First-principles data

formula & symmetry & system & functional & remark & result & measured \\
\hline
In3Ga3As2P3Sb & Pm & - & PET-OMat-S (machine-learned potential) & - & average volume per atom 26.1 Å3/atom & - \\
AgAl(11-20) slab & P-6m2 & film 7.4 angstroms in thickness & GGA-PBE & - & DOS within ~0.2 eV of E$_{F}$ 0.343 states/eV per atom & - \\
VCoCu & I4mm & - & GGA-PBE & - & magnetization M 0.32 μ_B/atom & - \\
hexagonal FeSe & P63/mmc & - & LDA & - & DOS within ~0.4 eV of E$_{F}$ 1.202 states/eV per atom; near-E$_{F}$ spin polarization -40.97 %; highest spin moment of any atom 2.004 μB & - \\
ZrSn$_{2}$S$_{6}$ & P-3m1 & $\mathrm{Hf_{Zr}}$, 1 in every 4 substituted & PBE0 & - & calculated largest gap near E$_{F}$ 2.402 eV; calculated HOMO-LUMO gap 2.402 eV & - \\
WMoTe$_{4}$ & P-6m2 & $\mathrm{Te_{Mo}}^{×}$, 24-atom supercell, elemental reference states & r²SCAN & doubtful: it includes the strain energy of another functional's geometry & E$_{f}$ 3.45 eV & - \\
Sc2AgTiN4 & P-6m2 & C substituting for N (5-fold site), 6.25% C & GGA-PBEsol & doubtful & DOS within ~0.4 eV of E$_{F}$ 0.252 states/eV per atom & - \\
lead sesquioxide (Pb$_{2}$O$_{3}$) & P2$_{1}$/c & - & GGA-PBE & - & average volume per atom 16.3 Å3/atom & volume 15.28 Å³/atom (diffraction) \\
Na$_{4}$BrCl$_{3}$ & Pm-3m & - & HSE & - & calculated VBM–CBM gap 6.21 eV & - \\
Hf$_{3}$S$_{5}$Se & P3m1 & $\mathrm{V_{Se}}^{×}$, supercell size: 36 atoms & rev-vdW-DF2 & doubtful: the moment doesn't fit the electron count, so bands are partly filled on this k-mesh & net μ$_{spin}$ per cell 1.219 μB; highest spin moment of any atom 0.160 μB & - \\
YSc$_{2}$InN$_{4}$(100) slab & I-4m2 & film 9.3 angstroms in thickness & GGA-PBEsol & - & average nearest-neighbor distance ⟨d$_{NN}$⟩ 2.211 Å; vertical distance between the film's topmost and bottommost nuclei 7.137 Å; shortest interatomic contact 2.141 Å & - \\
WSeTe & Cm & neutral Te vacancy (site 2 of 4), 24-atom cell, from the pure elements & rev-vdW-DF2 & doubtful: it includes the strain energy of another functional's geometry & E$_{f}$ 2.93 eV & - \\